Simulation summary

Formula & Space group & System & Functional & Remark & Result & lab value \\
\hline
MnTiO3 & R3c & -1.5% biaxial strain in the (0001) plane & mBJ & - & maximum local spin moment 4.413 μ_B & unstrained MnTiO3 (R3c): ordered moment 3.9 μB (for Mn, 2 K, neutron diffraction) \\
Mn3Tl2Te6O18 & P-1, no. 2 & - & PBE+U & - & maximum local spin moment 4.610 μ_B & - \\
CrCl2 & Pnn2, no. 34 & - & PBE & - & maximum local spin moment 3.880 μ_B & CrCl2 (Pnnm): ordered moment 3.68 μB (for Cr, 4.2 K) \\
ScMn2SbO6 & R3, no. 146 & - & LDA & not the ground state & maximum local spin moment 4.754 μ_B & ordered moment 4.62 μB (for Mn, 4 K, neutron powder diffraction) \\
LaBiFe2O6 & P4/mmm, no. 123 & - & PBE+U & - & maximum local spin moment 4.226 μ_B & - \\
CoTeO4 & P21/c, no. 14 & - & r2SCAN & - & maximum local spin moment 2.690 μ_B & - \\
Tl4NiF7 & F-43m & - & r2SCAN & - & maximum local spin moment 1.460 μ_B & - \\
Cr9FeB6 & I4/m, no. 87 & - & PBE & - & maximum local spin moment 1.020 μ_B & - \\
K4Mn2O5 & P21/c, no. 14 & - & r2SCAN & - & maximum local spin moment 3.730 μ_B & - \\
IrRuCl6 & - & 2D sheet & HSE06 & - & maximum local spin moment 0.886 μ_B & - \\
AuVO2 & R-3m, no. 166 & - & PBE & doubtful & maximum local spin moment 1.001 μ_B & - \\
SrCoMn3O8 & R-3m, no. 166 & - & PBE+U & - & maximum local spin moment 3.200 μ_B & - \\
Ba2CrO3F & P4/nmm & - & r2SCAN & - & maximum local spin moment 2.820 μ_B & - \\
Ge2FeVO6 & C2/c, no. 15 & - & r2SCAN & - & maximum local spin moment 3.600 μ_B & - \\
NaTmO2 & I41/amd & +1.5% biaxial strain in the (001) plane & PBE & - & maximum local spin moment 1.818 μ_B; E(ε) − E(0) 4.048 meV atom⁻¹; ⟨σ∥⟩ (tension positive) 3.286 GPa & - \\
ZrMn6Sn4Ge2 & P6/mmm & - & PBE & - & maximum local spin moment 2.310 μ_B & - \\
CoCl2 & - & 2D sheet, +2.4% biaxial strain in its plane & r2SCAN & - & maximum local spin moment 2.620 μ_B; E(ε) − E(0) 7.534 meV atom⁻¹; mean in-plane stress (σxx + σyy)/2 (negative in compression) 1.324 N/m & - \\
BaLuMn2O6 & Cmmm, no. 65 & - & r2SCAN & - & maximum local spin moment 3.400 μ_B & - \\
Tl2Cr3VO8 & R-3m, no. 166 & - & PBE+U & - & maximum local spin moment 3.070 μ_B & - \\
Ba2LuVO6 & Fm-3m, no. 225 & - & r2SCAN & - & maximum local spin moment 0.000 μ_B & - \\
Cr2Te2O9 & Fdd2, no. 43 & - & r2SCAN & - & maximum local spin moment 1.230 μ_B & - \\
LiFeS2 & P-3m1, no. 164 & - & r2SCAN & - & maximum local spin moment 1.075 μ_B & - \\
K3NaFeCl6 & R-3m & - & PBEsol & - & maximum local spin moment 3.477 μ_B & - \\
SrPbRu2O6 & Pmn21, no. 31 & - & HSE06 & - & maximum local spin moment 1.172 μ_B & - \\